DFT results

HSE06 run on intermetallic CaRu2Ga3 (Cmcm, No. 63), Au_Ru defect, 1 in 8 finished: ΔE_sub = 0.0 eV
PBEsol run on intermetallic PtAg3 (Pm-3m, No. 221), Fe_Pt defect, 1 in 8 finished: ΔE_sub = 1.3 eV
TASK run on intermetallic Pt3Au(110) surface (Pmmm, No. 47), 9.1 Å film finished: work function = 5.4 eV
vdW-DF-C09 run on YWO4 (Cmmm), neutral O vacancy (3-fold site), 24-atom cell, from the pure elements (remark: doubtful: it includes the strain energy of another functional's geometry) finished: formation energy = 6.2 eV
rVV10 run on SnS2 (R-3m), sheet, 1 layer finished: cleaving energy = 0.3 J m-2
LDA run on Ni3InN (nickel indium nitride) (Pm-3m, No. 221) finished: density of electronic states g(E) within roughly 0.4 eV on either side of the Fermi level = 0.489 states/eV per atom
PBE0 run on paraelectric BaAl2O4, Sc_Al defect, 1 in 12 finished: computed largest eigenvalue gap in the neighborhood of the Fermi level = 6.233 eV, computed HOMO-LUMO energy gap ΔEHL = 6.233 eV [experimental value: BaAl2O4 (P63): optical gap = 6.5 eV (roughly, at 10 K, by ultraviolet excitation spectroscopy, on a powder)]
PBEsol run on intermetallic Nb4Ru (R-3m, No. 166) finished: atomic volume = 17 Å³ per atom